Calculated properties

formula, symmetry, case, theory, remark, result, measured
monoclinic AlWN3, P21/m, -, PBEsol, -, ρ_calc 6.544 g/cm3; mean nearest-neighbour distance 1.866 angstrom; length of lattice vector a 5.517 angstrom; lattice constant b 3.061 angstrom; lattice constant c 7.720 angstrom; cell angle beta (conventional cell) 100.2 deg, -
hexagonal Cu6ZnGe, P-6m2, -, LDA (VWN), -, electronic DOS in a window of about ±0.2 eV centered on the Fermi energy 0.299 states/eV per atom, -
rhombohedral manganese, R-3m, -, MEAM (force field), -, volume 12 Å³ per atom, Mn (I-43m): volume 12.20 Å³/atom (diffraction)
rhombohedral InAlO3, R3m, -, LAK, -, formation energy -2.6 eV per atom, -
trigonal In5GaP5As, P3m1, -, GFN1-xTB (tight binding), -, lowest zone-centre optic mode frequency (negative when imaginary) 23.95 cm-1, -
trigonal Ta2TiSi2C5, P3m1, "-4.5% (11-20) biaxial strain, out-of-plane dimension fixed", PBEsol, -, electronic DOS in a window of about ±0.2 eV centered on the Fermi energy 0.321 states/eV per atom; strain energy 81.97 meV atom⁻¹; mean in-plane stress σ∥ (positive = tensile) -25.77 GPa, -
Bi4As2Se3O, Cm, -, MACE-MPA-0 (machine-learned potential), -, volume 28 Å³ per atom, -
Zr2Pt2GaAs, I-42d, -, r²SCAN, -, formation energy -1.1 eV per atom, -
rhombohedral ordered PbSe0.8Te0.2, R-3m, "(0001) biaxial strain, ε = +1%", HSE06, -, ε⊥ (normal to the (0001) plane) -1.010 %, -
rhombohedral Mg2In3GaO8, R-3m, "(11-20) biaxial strain, ε = -3.6%", r2SCAN+D4, without LO-TO splitting, highest-frequency Γ mode without LO–TO splitting 675 cm-1, -
cubic ordered Ba0.75Sr0.25O, Pm-3m, shear strain of +1.5% between the [110] and [001] directions, r2SCAN+SOC, -, "theoretical direct gap Eg,dir 2.406 eV", -
Y2TiAlC, P4/mmm, -, HSE06, -, electronic DOS in a window of about ±0.4 eV centered on the Fermi energy 0.519 states/eV per atom, -